Computed values

Task: estimate the sX-LDA result for HfMoNb (P4/nmm, no. 129).
Answer: calculated band gap 0.0 eV

Task: estimate the optB88-vdW result for Co2Ga2Se5 (P-3m1, no. 164) (at 1.5 GPa) (remark: doubtful).
Answer: electronic DOS in a window of about ±0.2 eV centered on the Fermi energy 0.347 states/eV per atom

Q: What does r2SCAN meta-GGA give for Co2NiPdRu4 (Amm2, no. 38)?
A: The magnetization M is 0.7 μ_B/atom.

Task: estimate the r2SCAN+D3(BJ) result for carbon bisulfide (CS2) (Cmce, no. 64) (at 0.5 GPa) (remark: doubtful).
Answer: electron band mass 1.35 m_0

Q: What does HSE06 hybrid DFT give for Ge3PTa4 (R-3m, no. 166)?
A: The formation energy from the elements is -0.1 eV per atom.

Q: What does HSE12 give for F6Mn (R-3, no. 148)?
A: The calculated band gap is 1.9 eV.

Task: estimate the HSE06+D3(BJ) result for C6H22Br4N2Sn (P-1) (at 1 GPa).
Answer: calculated minimum vertical band gap 5.274 eV and mh* (harmonic average over directions) 2.504 m_0

Task: estimate the r2SCAN meta-GGA result for FeN2Zr4 (Cmcm, no. 63) (collinear AFM, moments changing sign from one (001) plane to the next) (remark: doubtful: it includes the strain energy of another functional's geometry).
Answer: ΔE relative to the FM-initialized calculation 4.85 meV per Fe atom

Q: What does DFT-LDA give for Ba4NiP (P2/m, no. 10) (in the Ba4PtP lattice)?
A: The electronic DOS in a window of about ±0.2 eV centered on the Fermi energy is 0.567 states/eV per atom.

Q: What does r2SCAN meta-GGA give for cadmium silicon diphosphide chalcopyrite (-1.5% (001) biaxial strain)?
A: The mh* (harmonic average over directions) is 0.313 m_0, the elastic strain energy is 3.262 meV atom⁻¹ and the mean in-plane stress σ∥ (positive = tensile) is -1.672 GPa.
In the lab, unstrained CdSiP2 (chalcopyrite, I-42d) shows a hole mass of 0.7 m_e.

Q: What does GFN1-xTB (tight binding) give for Ge3Si4Sn (Pmm2, no. 25) (+1.5% (010) biaxial strain)?
A: The V/N is 24 A^3/atom.

Task: estimate the DFT (PBEsol) result for delafossite PdCoO2 (R-3m) (+2% uniaxial strain along [0001]).
Answer: electronic DOS in a window of about ±0.2 eV centered on the Fermi energy 0.197 states/eV per atom, average electron speed at the Fermi level 4.460 10⁵ m/s, elastic strain energy 5.602 meV atom⁻¹ and applied uniaxial stress (σ > 0 for tension) 9.119 GPa

Q: What does MACE-MPA-0 (machine-learned potential) give for Al3CoNi2 (P4/mmm, no. 123)?
A: The Hill-averaged shear modulus GH is 83.01 GPa, the Young's modulus E in the Hill approximation is 215.2 GPa, the single-crystal elastic constant C11 is 242.1 GPa, the single-crystal elastic constant C12 is 145.4 GPa, the single-crystal elastic constant C13 is 144.7 GPa and the single-crystal elastic constant C33 is 232.1 GPa.

Q: What does N12 give for CoH6Rb3 (Fm-3m, no. 225)?
A: The compression modulus is 22 GPa.

Q: What does rev-vdW-DF2 give for HfSTe (P3m1)?
A: The V/N is 26 A^3/atom.

Q: What does HSE06 hybrid DFT give for H6SnZn (R-3, no. 148) (remark: doubtful: it includes the strain energy of another functional's geometry)?
A: The formation energy from the elements is 0.4 eV per atom.

Q: What does LAK give for AsMg2N3 (Cmc2_1, no. 36) ([100], [001] shear strain component = +1.12%)?
A: The photon energy at which the absorption coefficient reaches 10 μm⁻¹ is 5.010 eV, the reflectivity at 589 nm is 12.54 %, the n at 589 nm is 2.096, the Im(ñ) at 589 nm is 0.000, the n at 193 nm is 2.519 and the Im(ñ) at 193 nm is 0.780.

Task: estimate the r2SCAN meta-GGA result for Al3Mn4Ta (P4/mmm, no. 123) (remark: doubtful: the run may have ended in a false, metastable or unconverged electronic or spin state).
Answer: magnetization M 0.9 μ_B/atom

Q: What does TM give for HfS6Se2Zr3 (P3m1, no. 156) (remark: doubtful: the gap is so narrow that the bands may be inverted)?
A: The electron band mass is 0.79 m_0.

Q: What does DFT (PBEsol) give for Cu2MnNi8 (C2/m, no. 12)?
A: The calculated band gap is 0.0 eV.

Task: estimate the r2SCAN+D3(BJ) result for C8H20Cl4Se2Sn (P2_1/c, no. 14) (at 1 GPa).
Answer: d_max from Se to its first coordination shell 1.969 Å and ΔV/V0 -6.630 %

Q: What does r2SCAN+rVV10 give for Sb4SiTe7 (P-3m1, no. 164) (+1.2% (0001) biaxial strain)?
A: The V/N is 32 A^3/atom.

Q: What does MACE-MPA-0 (machine-learned potential) give for Mg3Se2Te3Zn2 (Imm2, no. 44)?
A: The compression modulus is 43 GPa.

Task: estimate the DFT-LDA result for carbon diselenide (CSe2) (Pa-3, no. 205).
Answer: electron band mass 1.82 m_0

Q: What does r2SCAN meta-GGA give for Co12Ag3Pd (P-6m2) (on the lattice of Co12Cu3Pd)?
A: The calculated band gap is 0.0 eV.

Q: What does HSE06 hybrid DFT give for Al3GaN4 (Pm-3m, no. 221)?
A: The calculated minimum vertical band gap is 3.517 eV and the median optical transition energy E_med is 10.71 eV.
In the lab, Al0.75Ga0.25N (alloy, wurtzite, P63mc) shows a band gap of 5.25 eV (film, 300 K, deep-UV photoluminescence).

Task: estimate the mBEEF result for SSe6TeW4 (P1, no. 1).
Answer: electronic DOS in a window of about ±0.4 eV centered on the Fermi energy 0.213 states/eV per atom

Q: What does r2SCAN meta-GGA give for Pb7Se8Sn (Fm-3m, no. 225) (+1% (001) biaxial strain)?
A: The calculated band gap is 0.3 eV.

Q: What does BLYP give for HfIrLiSn (F-43m, no. 216)?
A: The single-crystal elastic constant C44 is 86.70 GPa, the Poisson's ratio from the Hill-averaged bulk and shear moduli is 0.302, the speed of sound (longitudinal, polycrystalline) is 4.311 km s⁻¹, the transverse sound velocity vt of the polycrystalline aggregate is 2.295 km s⁻¹ and the ΘD (elastic) is 293.5 K.

Q: What does DFT (PBEsol) give for Al2Fe7 (P-3m1, no. 164) (at 2.5 GPa)?
A: The electronic DOS in a window of about ±0.2 eV centered on the Fermi energy is 0.880 states/eV per atom, the spin polarization ratio near the Fermi energy is -17.78 %, the max. atomic spin moment ms is 2.241 Bohr magnetons, the magnetocrystalline anisotropy energy (positive for an easy axis) is 0.010 meV atom⁻¹, the MCA energy density (+ easy axis, − easy plane) is 0.145 MJ/m³ and the orbital part of the moment on the most strongly magnetic element is 0.048 Bohr magnetons.

Task: estimate the HSE06 hybrid DFT result for Mo2S6V (C2/m, no. 12).
Answer: calculated band gap 0.0 eV

Task: estimate the DFT (PBEsol) result for Fe5Co3B8 (Cm) (remark: doubtful: the average over energy may be far from the value at the Fermi level itself, and can even change the other way).
Answer: electronic DOS in a window of about ±0.4 eV centered on the Fermi energy 0.733 states/eV per atom